Calculated properties

Calculations on FeTaTe3 (space group P21/m) with rev-vdW-DF2 yield a volume per atom of 25.1 A^3/atom. As measured, FeTaTe3 (P21) has a volume of 25.28 Å³/atom (diffraction).
With r2SCAN+D3(BJ), we obtain for a sheet of TiS2 (space group R3m) (3 layers) a mean distance to the closest neighbouring atom of 2.436 Å, an out-of-plane distance between the outermost atoms of 15.03 Å and an average spacing between adjacent layers of 6.016 Å.
With MACE-MPA-0 (machine-learned potential), we obtain for Mo2AsP (space group Pmc21) a shear modulus (VRH average) of 113.4 GPa, a VRH-averaged elastic modulus E of 287.4 GPa, a frequency of the highest optical mode at Γ in the computed cell of 340.7 1/cm, a mixing enthalpy with respect to Pnma MoAs and Pnma MoP of 34.23 meV/atom, a polycrystalline Poisson's ratio ν (Hill average) of 0.268 and an aggregate compressional wave velocity VP of 6.661 km/s.
With DFT-r2SCAN, we obtain for the (11-20) facet of Al2NiSr (space group R3m) (8.4 Å thick film) a mean distance to the closest neighbouring atom of 2.551 Å, a slab thickness between the outermost nuclei of 7.193 Å and a shortest interatomic distance of 2.361 Å.